DFT results

ZrSnS2Se2 [P3m1, #156], -1% uniaxial strain along [1-100]
functional: PBE+D3(BJ)
mean atomic volume: 23.4 Å3/atom

TaCo3 [R-3m], +3% uniaxial strain along [0001]
functional: MACE-MPA-0 (machine-learned potential)
mean atomic volume: 12.4 Å3/atom
measured: unstrained TaCo3 (R-3m): volume = 12.21 Å³/atom (diffraction)

RhSb3 (rhodium triantimonide) [Im-3, #204], -1.2% biaxial strain in the (001) plane
functional: revTPSS
mean atomic volume: 24.3 Å3/atom
measured: unstrained RhSb3 (Im-3): volume = 24.59 Å³/atom (diffraction)

NbWS3Te [P3m1], +1.6% biaxial strain in the (0001) plane
functional: PBE+D3(BJ)
mean atomic volume: 19.9 Å3/atom